Calculated properties

DFT-HSE06 gives a neutral missing Al atom (v_{Al}) (site 2 of 3) in ordered In₀.₂₅Ga₀.₂₅Al₀.₅P (space group P4̄m2) (32-atom supercell) a theoretical largest eigenvalue gap in the neighborhood of the Fermi level of 0.782 eV and a theoretical highest occupied to lowest unoccupied eigenvalue gap of 0.000 eV.

r2SCAN+D3(BJ) gives Hg substituting for Cd (site 1 of 2) in MgCdTe2 (space group P1) (1 in 8) a theoretical largest eigenvalue gap in the neighborhood of the Fermi level of 1.861 eV and a theoretical highest occupied to lowest unoccupied eigenvalue gap of 1.861 eV.

DFT-HSE06 gives cesium gold antimonide (Cs₂AuSb) (space group Cmcm) a theoretical largest eigenvalue gap in the neighborhood of the Fermi level of 1.786 eV and a theoretical highest occupied to lowest unoccupied eigenvalue gap of 1.786 eV.

N12 predicts that a neutral Cs vacancy in Cs2CaSe2 (space group C2/c) (30-atom cell) has a theoretical largest eigenvalue gap in the neighborhood of the Fermi level of 2.431 eV and a theoretical highest occupied to lowest unoccupied eigenvalue gap of 0.000 eV.

DFT-HSE06 gives N replacing Se (N_{Se}) (site 2 of 2) in Pb₃S₂Se (space group Cm) (1/6 substitution) a theoretical largest eigenvalue gap in the neighborhood of the Fermi level of 0.767 eV and a theoretical highest occupied to lowest unoccupied eigenvalue gap of 0.000 eV.

HSE03 predicts that a neutral Be interstitial (Beᵢ) in beryllium cadmium selenide (BeCdSe₂) (space group P4̄m2) (32-atom supercell) has a theoretical largest eigenvalue gap in the neighborhood of the Fermi level of 1.329 eV and a theoretical highest occupied to lowest unoccupied eigenvalue gap of 1.329 eV.

When undoped Sb2SnZn (chalcopyrite, I-42d) is measured, the band gap is 0.4 eV. DFT-HSE06 gives vanadium replacing Sn in chalcopyrite Sb₂SnZn (1/8 substitution) (remark: doubtful: the moment doesn't fit the electron count, so bands are partly filled on this k-mesh) a theoretical largest eigenvalue gap in the neighborhood of the Fermi level of 0.742 eV, a theoretical highest occupied to lowest unoccupied eigenvalue gap of 0.000 eV, a cell spin magnetic moment of 1.75 Bohr magnetons and a largest atomic spin magnetic moment of 2.244 Bohr magnetons.

As measured, BaZrO3 (perovskite, Pm-3m) has a band gap of 5.0 eV (powder, optical spectroscopy). DD-PBE0 gives BaZrO3 (space group I4/mcm) a theoretical largest eigenvalue gap in the neighborhood of the Fermi level of 5.205 eV and a theoretical highest occupied to lowest unoccupied eigenvalue gap of 5.205 eV.

HLE17 predicts that Au replacing Sn (Au_{Sn}) (next to 6 Te) in SSeSn₆Te₄ (space group P3̄m1) (1/18 substitution) has a theoretical largest eigenvalue gap in the neighborhood of the Fermi level of 0.510 eV and a theoretical highest occupied to lowest unoccupied eigenvalue gap of 0.000 eV.

DFT-HSE06 predicts that As replacing Si (As_{Si}) in wurtzite-stannite Cu₂HgSe₄Si (1/4 substitution) has a theoretical largest eigenvalue gap in the neighborhood of the Fermi level of 0.523 eV and a theoretical highest occupied to lowest unoccupied eigenvalue gap of 0.000 eV.

SOGGA11-X gives indium aluminum phosphide (InAl₅P₆) (space group C222) a theoretical largest eigenvalue gap in the neighborhood of the Fermi level of 4.138 eV and a theoretical highest occupied to lowest unoccupied eigenvalue gap of 4.138 eV.

HSE06+SOC predicts that Ge replacing Sb (Ge_{Sb}) in Cl₆LiSbTl₂ (space group C2/m) (1/4 substitution) has a theoretical largest eigenvalue gap in the neighborhood of the Fermi level of 1.765 eV, a theoretical highest occupied to lowest unoccupied eigenvalue gap of 0.982 eV, a cell spin magnetic moment of 1 Bohr magnetons, a largest atomic spin magnetic moment of 0.296 Bohr magnetons and a magnitude of the largest atomic orbital magnetic moment of 0.001 Bohr magnetons.

In experiments on undoped ZnO (P63mc), the band gap is 3.2 eV (300 K). DSH predicts that a neutral Zn vacancy (site 2 of 3) in ZnO (space group R3m) (24-atom cell) (remark: doubtful) has a theoretical largest eigenvalue gap in the neighborhood of the Fermi level of 1.550 eV.

DFT-HSE06 predicts that nickel titanium oxide (NiTi₂O₅) (space group Cmcm) has a theoretical largest eigenvalue gap in the neighborhood of the Fermi level of 3.135 eV, a theoretical highest occupied to lowest unoccupied eigenvalue gap of 3.135 eV and a largest atomic spin magnetic moment of 1.726 Bohr magnetons.

rev-vdW-DF2 predicts that BCNa (space group P6₃/mmc) has a theoretical largest eigenvalue gap in the neighborhood of the Fermi level of 0.984 eV and a theoretical highest occupied to lowest unoccupied eigenvalue gap of 0.984 eV.

DFT-HSE06 gives a neutral missing O atom (v_{O}) in a sheet of F₂O₆P₂Zr (33-atom supercell) a theoretical largest eigenvalue gap in the neighborhood of the Fermi level of 5.049 eV and a theoretical highest occupied to lowest unoccupied eigenvalue gap of 5.049 eV.

In the lab, GeS2 (amorphous, glass) shows an optical gap of 3.2 eV (approximate). DFT-HSE06 gives GeS₂ (space group I4̄2d) a theoretical largest eigenvalue gap in the neighborhood of the Fermi level of 3.700 eV and a theoretical highest occupied to lowest unoccupied eigenvalue gap of 3.700 eV.

TASK gives a two-dimensional structure of At₂Cd a theoretical largest eigenvalue gap in the neighborhood of the Fermi level of 3.043 eV and a theoretical highest occupied to lowest unoccupied eigenvalue gap of 3.043 eV.

HISS predicts that a neutral missing S atom (v_{S}) in a sheet of HfS₂Se₄Sn₂ (27-atom supercell) has a theoretical largest eigenvalue gap in the neighborhood of the Fermi level of 1.402 eV and a theoretical highest occupied to lowest unoccupied eigenvalue gap of 1.402 eV.

In the lab, undoped Cu2Se4SiZn (wurtz-stannite, Pmn21) shows a band gap of 2.2 eV (indirect, E parallel to c, extrapolated to 0 K). DFT-HSE06 predicts that In replacing Si (In_{Si}) in wurtzite-stannite Cu₂Se₄SiZn (1/4 substitution) has a theoretical largest eigenvalue gap in the neighborhood of the Fermi level of 1.543 eV and a theoretical highest occupied to lowest unoccupied eigenvalue gap of 0.000 eV.

rVV10 gives a neutral Ge interstitial (Geᵢ) in ordered Ge₀.₇₅Si₀.₂₅C (space group P6̄m2) (32-atom supercell) (remark: doubtful: the moment doesn't fit the electron count, so bands are partly filled on this k-mesh) a theoretical largest eigenvalue gap in the neighborhood of the Fermi level of 0.414 eV and a theoretical highest occupied to lowest unoccupied eigenvalue gap of 0.000 eV.

In the lab, Sb4O5Cl2 (P21/c) shows an optical gap of 3.38 eV (from a Tauc plot that assumes a direct gap, at an unstated temperature, by diffuse reflectance, on a powder). DD-RSH-CAM gives F substituting for Cl in Sb4O5Cl2 (space group P21/c) (1 in 8) a theoretical largest eigenvalue gap in the neighborhood of the Fermi level of 4.508 eV and a theoretical highest occupied to lowest unoccupied eigenvalue gap of 4.508 eV.

revPBE0 gives a neutral missing S atom (v_{S}) in CdPb₂SSe₂ (space group I4mm) (30-atom supercell) a theoretical largest eigenvalue gap in the neighborhood of the Fermi level of 1.754 eV and a theoretical highest occupied to lowest unoccupied eigenvalue gap of 1.754 eV.

When undoped AgAlO2 (3-layer polytype, R-3m) is measured, the band gap is 3.2 eV (powder, diffuse reflectance). DFT-r2SCAN gives Zn replacing Al (Zn_{Al}) in delafossite AgAlO₂ (space group R3̄m) (1/7 substitution) a theoretical largest eigenvalue gap in the neighborhood of the Fermi level of 1.935 eV and a theoretical highest occupied to lowest unoccupied eigenvalue gap of 0.000 eV.

PBE0 predicts that Ga substituting for Ge in spinel GeCu2O4 (space group I41/amd) (1 in 4) has a theoretical largest eigenvalue gap in the neighborhood of the Fermi level of 2.933 eV.

sX-LDA predicts that AsGa₃In₄P₆ (space group Imm2) has a theoretical largest eigenvalue gap in the neighborhood of the Fermi level of 1.104 eV and a theoretical highest occupied to lowest unoccupied eigenvalue gap of 1.104 eV.

revPBE0 predicts that Pb replacing Sn (Pb_{Sn}) in As₄Ge₂Sn (space group P4̄2m) (1/4 substitution) has a theoretical largest eigenvalue gap in the neighborhood of the Fermi level of 0.997 eV and a theoretical highest occupied to lowest unoccupied eigenvalue gap of 0.997 eV.

In the lab, undoped Cu2HgGeS4 (high-temperature orthorhombic, Pmn21) shows a band gap of 1.6 eV. r2SCANh gives Nb substituting for Hg in stannite Cu2HgGeS4 (space group I-42m) (1 in 5) a theoretical largest eigenvalue gap in the neighborhood of the Fermi level of 0.535 eV, a theoretical highest occupied to lowest unoccupied eigenvalue gap of 0.535 eV, a cell spin magnetic moment of 1 Bohr magnetons and a largest atomic spin magnetic moment of 0.750 Bohr magnetons.

DFT-HSE06 gives Sb replacing Te (Sb_{Te}) (next to 2 Cd and 2 Zn) in ordered Cd₀.₅Zn₀.₅Te (space group C2) (8.33% Sb substitution) a theoretical largest eigenvalue gap in the neighborhood of the Fermi level of 1.384 eV and a theoretical highest occupied to lowest unoccupied eigenvalue gap of 0.000 eV.

GLLB-SC gives Pb substituting for Sn in half-Heusler TaCoSn (space group F-43m) (1 in 8) a theoretical largest eigenvalue gap in the neighborhood of the Fermi level of 1.553 eV and a theoretical highest occupied to lowest unoccupied eigenvalue gap of 1.553 eV.

DFT-HSE06 gives lead cobalt tungsten oxide (Pb₂CoWO₆) (space group C2/m) (remark: not the ground state) a theoretical largest eigenvalue gap in the neighborhood of the Fermi level of 2.514 eV, a theoretical highest occupied to lowest unoccupied eigenvalue gap of 2.514 eV and a largest atomic spin magnetic moment of 2.741 Bohr magnetons.

DFT-HSE06 gives lanthanum silver molybdenum oxide (LaAgMo₂O₈) (space group I4̄) a theoretical largest eigenvalue gap in the neighborhood of the Fermi level of 4.008 eV and a theoretical highest occupied to lowest unoccupied eigenvalue gap of 4.008 eV.